Simulation summary

| Formula | Space group | System | Functional | Remark | Result | measured |
|---|---|---|---|---|---|---|
| YTlGe | Cmcm | (010) surface, 5.2 Å film | DFT-PBE | - | mean nearest-neighbour distance 3.039 Å; height difference between the highest and lowest nuclei in the film 3.160 Å; shortest interatomic contact 3.037 Å | - |
| famatinite (Cu3SbS4) | - | Zn replacing Cu (ZnCu) (site 2 of 2), 8.33% Zn doping | DFT-r2SCAN | - | average DOS within approximately ±0.4 eV of the Fermi level 0.272 states/eV per atom | - |
| GaP(110) surface | - | 7.7 Å thin film | DFT-PBEsol | - | ionization potential (IP) 5.35 eV | ionisation energy 5.98 eV (single crystal, (110) face, 1x1 surface) |
| stishovite (SiO2) | P42/mnm | (100) surface plane, 16.9 Å thin film | DFT (LDA) | - | ionization potential (IP) 8.79 eV | SiO2 (amorphous): ionisation energy 9.4 eV |
| kesterite Cu2ZnSnSe4 | I-4 | neutral Cu vacancy (site 2 of 2), 32-atom cell, from the pure elements | DFT-PBE | - | formation energy E_f 0.50 eV | - |
| Ga4SbAs3 | P-43m | - | PET-OMat-S (machine-learned potential) | - | mixing energy relative to GaAs and GaSb in the F-43m structure 22.62 meV atom⁻¹ | - |
| GaBa3N3 | - | slab model of the (0001) surface, roughly 8 angstroms thick, using the ordered phase's crystallographic axes, outermost gallium atoms replaced by aluminum | DFT-PBEsol | - | ionization potential (IP) 2.95 eV | - |
| In3Ag2 | P-3m1 | - | r2SCAN+D4 | doubtful: it includes the strain energy of another functional's geometry | ΔEf 0.00 eV/atom | - |
| ZrHfN2(110) surface | P4/mmm | 6.9 Å thin film | DFT-PBEsol | doubtful: it includes the strain energy of another functional's geometry | surface formation energy 1.66 J/m^2 | - |
| In2GaSb2Bi | Imm2 | - | PET-MAD-S 1.6 (machine-learned potential) | - | atomic volume 34.0 Å3/atom | - |
| L10 NiPt | P4/mmm | (110) surface, 5.7 Å film | DFT-PBEsol | - | surface formation energy 2.48 J/m^2 | - |
| GeSiCSn | P-4m2 | neutral Sn-on-Si antisite (SnSi), calculated in a cell of 32 atoms | DFT-PBE | - | greatest distance moved by any host atom 0.284 Å | - |
| SnNi2Sc2Te(11-20) surface | R3m | 6.4 Å thin film | DFT-PBEsol | - | electron work function 3.94 eV | - |
| SnSeS | Imma | neutral S vacancy (VS), 24-atom cell, chemical potentials of the pure elements | DFT-PBEsol | - | formation energy E_f 1.43 eV | - |
| Ga2Al3PSb4 | R3m | (11-20) surface, 8.5 Å film | DFT-r2SCAN | - | conduction band minimum below the vacuum level 4.04 eV | - |
| WMoN2 | P63/mmc | - | DFT-PBE | - | average DOS within approximately ±0.4 eV of the Fermi level 0.383 states/eV per atom | - |
| Ta5NbN6 | Pm | - | DFT-r2SCAN | - | lattice parameter along the a axis 5.204 Å; unit-cell edge length b 2.912 Å; c-axis lattice parameter 9.014 Å | - |
| InSbSe3 | R3m | - | LDA (VWN) | - | calculated minimum direct band gap 0.543 eV | InSbSe3 (Pnma): band gap 0.92 eV (optical measurement) |
| Ti2LiO4(010) surface | Imm2 | 8.0 Å thin film | DFT-PBEsol | - | mean nearest-neighbour distance 1.901 Å; height difference between the highest and lowest nuclei in the film 6.711 Å; shortest interatomic contact 1.812 Å | - |
| Zn3Mg3Hg2S4Se4 | P1 | - | DFT-PBE | - | calculated density 4.704 g cm⁻³; mean nearest-neighbour distance 2.443 Å; lattice parameter along the a axis 7.112 Å; unit-cell edge length b 8.225 Å; c-axis lattice parameter 8.234 Å; mean Zn–neighbor distance (4 nearest neighbors) 2.443 Å | - |
| GeSiO4(100) surface | P-421m | 8.6 Å thin film | DFT (LDA) | - | conduction band minimum below the vacuum level 5.90 eV | - |
| MoTiN2 | P-6m2 | - | MACE-MPA-0 (machine-learned potential) | - | atomic volume 9.8 Å3/atom | - |
| InScY2N4(100) surface | I4/mmm | 11.9 Å thin film | PBE0 | - | ionization potential (IP) 4.33 eV | - |
| Si2GeO6 | C222 | - | DFT-PBEsol | doubtful: the cell and its end members may not have kept one structure | mixing energy relative to SiO2 and GeO2 in the P6222 structure 3.100 meV atom⁻¹ | - |